According to PBEsol, GeO2 (C2/m, No. 12) (uniaxial [001] strain of +1%, laterally clamped) (remark: doubtful) has a harmonic mean of the directional hole effective masses of 3.848 m_e.

According to r²SCAN, Sc5As4S (I4/mmm, No. 139) has a second-order elastic constant C33 of 212.8 GPa, a second-order elastic constant C44 of 52.54 GPa, a νH of 0.221, an aggregate compressional wave velocity VP of 6.233 km s⁻¹, a vt (polycrystal) of 3.732 km s⁻¹ and a Debye temperature from elastic wave velocities of 453.1 K.

According to LDA, Sn3Se2Te (Cmc21, No. 36) (remark: doubtful: the gap is so narrow that the bands may be crossed or inverted) has a computed Eg (direct) of 0.164 eV.

According to r²SCAN, Cd5HgS3Se3 (P3m1, No. 156) has an average electron effective mass of 0.10 m_e.

According to PBEsol+DMFT, Fe5PtNi6 (Immm, No. 71) has a largest screened d-shell local moment in the paramagnetic phase of 2.324 μB and an instantaneous d-shell moment (maximum over sites) of 2.632 μB.

At the MACE-MPA-0 (machine-learned potential) level, Sc5Pt4Sn (P4/mmm, No. 123) (ε_[100] = +0.8%, uniaxial) shows a volume per atom of 19 Å3/atom.

According to SevenNet-0 (machine-learned potential), BaCo4O7 (P63/m, No. 176) (remark: not the ground state; without LO-TO splitting) has a maximum zone-center phonon frequency (no LO-TO splitting) of 452 cm^-1.

According to r2SCAN+rVV10, Zn3In3Si2TaO14 (P321, No. 150) has a computed Eg of 2.5 eV.

According to r²SCAN, CoCu3Al3 (R3m, No. 160) has an electronic density of states near the Fermi level (within about 0.2 eV) of 0.427 states/eV per atom, a DOS spin polarization near EF of -35.07 % and a largest atomic spin magnetic moment of 1.139 μB.

According to revPBE0, Ga3Sc5N7P (P3m1) has a computed Eg of 1.4 eV.

At the r²SCAN level, Ge5Si4C (Imm2, No. 44) shows a density ρ of 4.251 g cm⁻³, an average nearest-neighbor distance ⟨dNN⟩ of 2.289 Å, a unit-cell parameter a of 3.766 Å, a b-axis length of 3.767 Å, a unit-cell parameter c of 26.85 Å and a mean bond length between the Ge site and its 4 nearest neighbours of 2.387 Å.

When unstrained Sr3V2O8 (rhombohedral, R-3m) is measured, the optical gap is 3.85 eV (fundamental absorption boundary, optical absorption). At the WC level, Sr3V2O8 (R-3m) (+3% biaxial strain in the (0001) plane) shows a computed Eg (direct) of 3.804 eV.

At the PBEsol level, VFeAs2 (Pmc21, No. 26) (90° spiral magnetic order) shows an electronic density of states near the Fermi level (within about 0.4 eV) of 0.888 states/eV per atom, a largest atomic spin magnetic moment of 1.126 μB and a relative energy ΔE (FM start = 0) of 21.29 meV per Fe atom.

At the PET-MAD-S 1.6 (machine-learned potential) level, CdI3 (C2) shows a volume per atom of 45 Å3/atom.

According to HSE06, CdScPdNi (F-43m) has a computed Eg of 0.0 eV.

Experiment gives SiO2 (P41212) a volume of 14.27 Å³/atom (diffraction). According to r²SCAN, α-cristobalite SiO2 (P41212) has a volume per atom of 14 Å3/atom.

At the rVV10 level, Cu2ZrO3 (P21/m, No. 11) (remark: without LO-TO splitting) shows a maximum zone-center phonon frequency (no LO-TO splitting) of 688 cm^-1.

According to PBE0, MgZrF6 (P4/mmm, No. 123) ((001) in-plane biaxial strain of +2.4%) has a volume per atom of 18 Å3/atom.

At the r²SCAN level, Co3AgAu3 (I4mm) (remark: doubtful: it includes the strain energy of another functional's geometry) shows an E_form of 0.1 eV atom⁻¹.

According to r2SCAN+rVV10, PtNi2Ge4 (R-3m) has an E_form of -0.3 eV atom⁻¹.

According to PBEsol, Hf3Si2 (P4/mbm, No. 127) has a volume per atom of 18 Å3/atom.

At the HSE06 level, DyAuPd4 (F-43m, No. 216) shows a computed Eg of 0.0 eV.

At the rev-vdW-DF2 level, NbW3Se6Te2 (P-6m2, No. 187) (ε_[1-100] = -0.8%, uniaxial) shows a volume per atom of 22 Å3/atom.

At the PBEsol level, HgMgTe2 (P63mc) shows a modulus of rigidity (Hill average) of 12.27 GPa, an aggregate Young's modulus Y (VRH) of 33.30 GPa, a second-order elastic constant C11 of 58.43 GPa, a second-order elastic constant C12 of 33.75 GPa and a second-order elastic constant C13 of 26.27 GPa.